Computed values

Formula  Symmetry  Case  Method  Remark  Result  experimental value
CsCl-type cesium auride  Pm3̄m  P = 4 GPa  r2SCAN  -  lattice constant a 4.032 Å; density 8.359 g/cm³; mean distance to the nearest neighbour 3.492 Å; shortest distance from Au to its first shell of neighbours 3.492 Å; longest distance from Au to its first shell of neighbours 3.492 Å; change in volume -16.47 %  CsAu (CsCl type, Pm-3m) at ambient pressure: density = 7.065 g/cm³; CsAu (Pm-3m) at ambient pressure: a = 4.263 Å (X-ray diffraction)
EuPbS₂  R3̄m  -  SevenNet-0 (machine-learned potential)  -  lowest optical phonon at the zone centre (negative if imaginary) 39.29 cm⁻¹  -
AlP₂Sb  R3m  -  PW91  -  calculated band gap 0.00 eV  -
AlGa₂In₃N₆  Amm2  -  MS2  -  calculated smallest direct gap 1.397 eV  -
FeNi  R3̄m  ε_biax = +1% in the (0001) plane  PBEsol  -  volume 10.9 Å³/atom  unstrained FeNi (P4/mmm): volume = 11.49 Å³/atom (diffraction)
Al₃InP₄  P4̄3m  -  PBEsol  -  density 3.077 g/cm³; mean distance to the nearest neighbour 2.395 Å; lattice constant a 5.567 Å; mean distance from the Al site to its 4 nearest neighbours 2.378 Å  -
chalcopyrite CuSe₂Tl  -  ε_biax = -2.25% in the (110) plane  PBEsol  -  lattice constant a 5.845 Å; lattice constant c 11.52 Å; density 7.196 g/cm³; mean distance to the nearest neighbour 2.447 Å; shortest distance from Tl to its first shell of neighbours 2.685 Å; longest distance from Tl to its first shell of neighbours 2.699 Å  unstrained CuSe2Tl (chalcopyrite, I-42d): density = 7.11 g/cm³ (low-temperature form); unstrained CuSe2Tl (chalcopyrite, L.T., I-42d): a = 5.844, c = 11.65 Å (298 K)
CdCuO₈W₂  P2  -  r2SCAN  doubtful  density of states within about 0.4 eV of the Fermi level 0.320 states/eV per atom  -